DFT results

PBE0 gives LiBrF$_{6}$ [R$\bar{3}$m] a computed minimum vertical band gap of 5.410 eV. HSE06+D3 predicts that C6H6INO [P21] (at 1 GPa) has a computed minimum vertical band gap of 4.552 eV. DD-RSH-CAM gives Ge$_{2}$H$_{12}$B$_{2}$N$_{2}$ [P2$_{1}$/c] a computed minimum vertical band gap of 6.632 eV. LAK gives As$_{4}$PbS$_{8}$ [F$\bar{4}$3m] (at 4.5 GPa) (remark: doubtful: the gap is so narrow that the bands may be crossed or inverted) a computed minimum vertical band gap of 1.076 eV. HSE06@PBE predicts that Cs$_{2}$AgBiBr$_{6}$ double perovskite (+1.2% biaxial strain in the (001) plane) has a computed minimum vertical band gap of 3.217 eV. When Cs2AgBiBr6 (Fm-3m) is measured, the smallest direct gap is 2.5 eV (film, optical absorption). optB88-vdW gives C10H2Cl2O2S2 [C2/c] a computed minimum vertical band gap of 0.875 eV. r²SCAN+D3(BJ) gives C6H9N3S2 [P21] (at 0.5 GPa) a computed minimum vertical band gap of 2.305 eV. HSE06+D3(BJ) predicts that C$_{16}$F$_{8}$I$_{2}$ [P2$_{1}$/c] (at 8 GPa) has a computed minimum vertical band gap of 2.603 eV and a hole effective mass (harmonic mean over directions) of 1.495 mₑ.